DFT results

| Compound | Space group | Case | Theory | Result | lab value |
|---|---|---|---|---|---|
| Ru3Rh | P-6m2 | - | PBEsol | (ρλ)_avg over directions 5.442 10⁻¹⁶ Ω m²; in-plane ρλ product 4.855 10⁻¹⁶ Ω m²; product of resistivity and electron mean free path along the c direction 7.178 10⁻¹⁶ Ω m²; Poisson's ratio (Hill) 0.265; speed of sound (longitudinal, polycrystalline) 6.789 km s⁻¹; S-wave velocity of the polycrystalline material 3.841 km s⁻¹ | - |
| cubic LiCu2Si | #225 | - | PBEsol | E_f -0.3 eV atom⁻¹ | - |
| BN | F-43m | +3% biaxial strain in the (001) plane, other dimensions held | HSE06@PBE | computed bandgap 5.3 eV | unstrained BN (zinc blende, F-43m): band gap = 6.2 eV (soft x-ray emission spectroscopy) |
| rock-salt CaO | Fm-3m | - | GLLB-SC | computed bandgap 7.3 eV | band gap = 7.0 eV |
| orthorhombic ordered NiGe0.5Si0.5 | #25 | - | PBEsol | density of electronic states g(E) within roughly 0.2 eV on either side of the Fermi level 0.295 states/eV per atom; average Fermi velocity 5.890 10⁵ m/s; modulus of rigidity (Hill average) 63.16 GPa; Young's modulus (Voigt–Reuss–Hill average) 168.9 GPa; unscreened plasma energy averaged over polarisation directions 5.340 eV; (ρλ)_avg over directions 12.62 10⁻¹⁶ Ω m² | - |
| Na3Li3Sb2 | P-6m2 | - | PET-OMAD-S (machine-learned potential) | modulus of rigidity (Hill average) 12.13 GPa; Young's modulus (Voigt–Reuss–Hill average) 30.65 GPa; max. Γ phonon freq. (computed cell) 310.4 cm-1; Poisson's ratio (Hill) 0.263; speed of sound (longitudinal, polycrystalline) 3.648 km s⁻¹; S-wave velocity of the polycrystalline material 2.068 km s⁻¹ | - |
| α-Pt2Si | - | at 6 GPa | r2SCAN | computed bandgap 0.0 eV | - |
| trigonal ordered Sn0.25Si0.75 | #156 | - | PBE | average volume per atom 24 Å³ per atom | - |
| tetragonal Cd2ZnSe3 | #119 | - | PBEsol | mh* (harmonic average over directions) 0.157 m0; modulus of rigidity (Hill average) 18.48 GPa; Young's modulus (Voigt–Reuss–Hill average) 49.96 GPa; elastic constant C11 85.63 GPa; elastic constant C12 32.51 GPa | - |
| NaTaP2 | R-3m | - | SevenNet-l3i5 (machine-learned potential) | E_f -0.6 eV atom⁻¹ | - |
| cubic PtSn2 | #225 | on the lattice of PtAl2 | PBEsol | density of electronic states g(E) within roughly 0.2 eV on either side of the Fermi level 0.288 states/eV per atom; average Fermi velocity 7.438 10⁵ m/s; unscreened plasma energy averaged over polarisation directions 5.575 eV; (ρλ)_avg over directions 15.43 10⁻¹⁶ Ω m² | - |
| CuAl4 | I4/m | - | PBE+D2 | density of electronic states g(E) within roughly 0.2 eV on either side of the Fermi level 0.352 states/eV per atom | - |